DFT results

crystal & symmetry & system & method & remark & result & lab value \\
\hline
Th3Si2 & P4/mbm & - & vdW-DF-cx & - & formation energy from the elements -0.68 eV/atom & formation enthalpy -279.6 kJ/mol (298 K) \\
B19 MoPt & - & - & DFT-LDA & - & formation energy from the elements -0.38 eV/atom & - \\
ScSI & Pmmn & geometry: r2SCAN-rVV10 & G0W0 from r2SCAN, plus r2SCAN's shift by spin-orbit coupling & - & calculated smallest valence-to-conduction band separation at the same k-point 3.32 eV & - \\
Ni3Si & Pm-3m & - & BLYP & - & orientation-averaged shear modulus G 79.0 GPa; polycrystalline elastic modulus E 207 GPa; ν (polycrystalline) 0.308; C11 260 GPa; C12 140 GPa; C13 140 GPa & Young's modulus 139.3 GPa \\
olivine-type BeAl2O4 & - & - & revPBE+D3 & - & orientation-averaged shear modulus G 155 GPa; polycrystalline elastic modulus E 378 GPa; ν (polycrystalline) 0.216; C11 418 GPa; C12 117 GPa; C13 103 GPa & shear modulus 160 GPa (chrysoberyl, single crystal, 298 K, isotropic average), Young's modulus 451 GPa (alexandrite), Poisson's ratio 0.3 \\
USi3 & Pm-3m & - & HSEsol & in its own antiferromagnetic order & net magnetization 0.00 μB/atom & - \\
marcasite-type OsP2 & - & - & HSEsol & - & calculated band gap Eg 1.44 eV & optical gap 1.2 eV (at 300 K, by optical reflectance, on a polycrystal) \\
LiSrAlF6 (LiSAF) & - & - & LAK & - & formation energy from the elements -3.94 eV/atom & - \\
sulvanite Cu3VS4 & P-43m & geometry: r2SCAN & r2SCAN0 & - & calculated smallest valence-to-conduction band separation at the same k-point 3.21 eV & - \\
beta-K2CrO4 & - & - & RPBE & it relaxed far from the starting structure; of the electrons alone, at long wavelengths & refractive index (RI) 1.58; refractive index anisotropy (Δn) 0.00461 & refractive index 1.7261 (tarapacaite, anisotropic crystal) \\
RbClO3 & R3m & - & optB86b-vdW & - & calculated band gap Eg 5.03 eV & - \\
Zn2Mo3O8 & P63mc & - & PBE0 & - & calculated smallest valence-to-conduction band separation at the same k-point 3.76 eV & smallest direct gap 1.9 eV (single crystal, photoelectrochemical photocurrent spectrum) \\
CsCl-type HfCo & - & - & r2SCAN+D4 & - & volume per atom 15.8 Å³/atom & volume 15.84 Å³/atom (diffraction) \\
CdCr2Se4 spinel & - & - & r2SCAN meta-GGA & - & volume per atom 22.6 Å³/atom & volume 22.12 Å³/atom (diffraction) \\
β-Ge3N4 & - & - & r2SCAN meta-GGA & - & volume per atom 12.3 Å³/atom & - \\
monazite LaPO4 & - & - & RPBE & - & formation energy from the elements -2.84 eV/atom & formation enthalpy -1912.5 kJ/mol, or -3.3036 eV/atom (monoclinic, 298 K) \\